Computed values

formula & symmetry & case & functional & remark & volume [Å³/atom] & experiment \\
\hline
ISSb & Pnma & - & DFT (LDA) & - & 27.1 & volume 29.73 Å³/atom (diffraction) \\
rhombohedral Al4C3 & - & +1.6% biaxial strain in the (0001) plane & PET-OMat-S (machine-learned potential) & - & 12.0 & unstrained Al4C3 (R-3m): volume 11.42 Å³/atom (diffraction) \\
Ag2CuIn & P3m1 & at 6 GPa & DFT (PBEsol) & - & 16.2 & - \\
O2Sc2Se & I4/mmm & - & DFT (PBEsol) & - & 14.4 & - \\
HfMnO3 & R3c & +1.5% biaxial strain in the (0001) plane & SevenNet-l3i5 (machine-learned potential) & - & 12.5 & - \\
AsMn2Na2P & P4mm & spins alternating (100) planes & DFT (PBEsol) & - & 18.1 & - \\
14H-CSi & - & -0.8% uniaxial strain along [1-100] & DFT (r2SCAN) & - & 10.3 & unstrained CSi (P3m1): volume 10.35 Å³/atom (diffraction) \\
Co7Fe2Ni & P3m1 & +1.5% biaxial strain in the (0001) plane & MEAM (force field) & - & 11.4 & - \\
AsO4Sm & I4_1/a & -1.2% uniaxial strain along [100] & DFT (PBEsol) & - & 12.2 & - \\
ordered In0.5Al0.5N & P3m1 & - & SevenNet-0 (machine-learned potential) & - & 13.3 & - \\
Al8Eu6SiZn15 & Fm-3m & - & PBE+U & - & 19.7 & - \\
CoNiPt2 & Cmmm & - & EAM (force field) & not the ground state & 12.8 & - \\